{"compound": "HgZnSeTe", "space_group": "R3m", "system": "-3% biaxial strain in the (10-10) plane", "method": "r²SCAN", "calculated energy band gap [eV]": 0.0}
{"compound": "NaLiTi2O4", "space_group": "#12", "system": "+2% biaxial strain in the (001) plane", "method": "PBEsol", "atomic volume [Å³/atom]": 10}
{"compound": "WTaS4", "space_group": "P-6m2", "method": "PBE+D3(BJ)", "ρ [g/cm³]": 7.542, "average nearest-neighbor distance ⟨dNN⟩ [Å]": 2.437, "lattice parameter a [Å]": 3.228, "c lattice constant [Å]": 12.03, "mean Ta-site bond distance (CN = 6) [Å]": 2.452}
{"compound": "PbFCl", "space_group": "#216", "experiment": "PbFCl (P4/nmm): optical gap = 4.59 eV (single crystal, transmission edge)", "method": "HSE06", "calculated Eg^dir [eV]": 5.149}